Calculated properties

crystal  space group  theory  volume [Å³/atom]  observed
Fe3Pt2  #139  DFT (r2SCAN)  13.6  -
C24H22Br6N4O2Pt  #2  r2SCAN+rVV10  11.4  -
PdUSe4  #10  r2SCAN+rVV10  24.5  -
Sc5Mg3  #65  DFT (r2SCAN)  23.9  -
Ho5Ni2Sb  I4/mcm  DFT (r2SCAN)  23.6  volume 23.85 Å³/atom (diffraction)
Ti3RhP2  #115  DFT (r2SCAN)  14.3  -
V4MnRu  P4/mmm  DFT (r2SCAN)  13.1  -
Ba2MgCu3As4  P-4m2  DFT (r2SCAN)  21.0  -
Y3RuAu2  #123  DFT (r2SCAN)  21.9  -
Sc3ZrNi2  #26  DFT (r2SCAN)  18.6  -
FrCuPaS3  Cmcm  r2SCAN+rVV10  27.2  -
Pd3Au  #139  DFT (r2SCAN)  15.6  -
C6H2Cl3I  #14  r2SCAN+rVV10  16.8  volume 17.20 Å³/atom (90 K, diffraction)
La3Rh7Ge2  #166  DFT (r2SCAN)  18.2  -
SrY6OsBr12  #148  r2SCAN+rVV10  31.9  -
LaP5O14 (lanthanum pentaphosphate)  #53  DFT (r2SCAN)  13.4  -